Calculations on the Ag5CuPd2 (001) surface [P4/mmm] with r²SCAN (remark: on the first side of (001), nearest to Ag) yield a barrier to splitting gaseous H2 in r2SCAN of 1.03 eV, an energy of H2's fragments side by side in r2SCAN of 0.49 eV and a transition-state energy for splitting H2 in r2SCAN of 1.03 eV.
With GGA-PBEsol, we obtain for B2C2Ti3 [R-3m] an energy of formation of -1.00 eV/atom.
With r2SCAN+rVV10, we obtain for BiO7PbRe [R-3] a net moment of 0.00 μB/atom.
Calculations on Rh3Au on Pt(111) at 200 °C with our DFT code (PBE) yield a d-band centre of -1.66 eV, a lowest exchange energy with the second layer of -0.43 eV, a C-O stretch of atop CO of 2030 cm⁻¹, a desorption temperature of 601 K and a CO coverage of 0.74 ML.
Calculations on delafossite AlCuO2 [R-3m] with HSE06 yield a calculated band gap of 3.52 eV.
Calculations on Ba2CdPd6 [R-3m] with r²SCAN yield a volume of 20.7 Å³/atom.
With GGA-PBE, we obtain for KP3W2 [P63/mmc] a net moment of 0.00 μB/atom.
With VASP (PBEsol), we obtain for Si, doped with 10^19.4 cm⁻³ Al, grown at 1200 °C with 10^−1.5 bar of hydrogen, annealed at 650 °C a log10 of the holes per cm³ of 19.40, an acceptor level of 0.0310 eV, a log10 of the solubility per cm³ of 19.69 and a supersaturation of -0.0902 eV.
With GGA-PBEsol, we obtain for the cation-first InAs/In2PAs interface with In2PAs under +1.5% strain a size of the barrier's strain of 0.243 %.
Calculations on a 4-µm-thick zinc-blende BN drift layer with a doping concentration of 4×10¹⁵ cm⁻³ with VASP (PBE) (remark: an upper limit) yield a log10 of the tunnelling current at breakdown of -20 A/cm².
With GGA-PBE, we obtain for AlB2-type B2U a volume of 11.0 Å³/atom. Experimentally, it has a volume of 11.28 Å³/atom (diffraction).
Calculations on Li3Mg2SbTe2 [I-4m2] with r²SCAN yield a volume of 26.6 Å³/atom.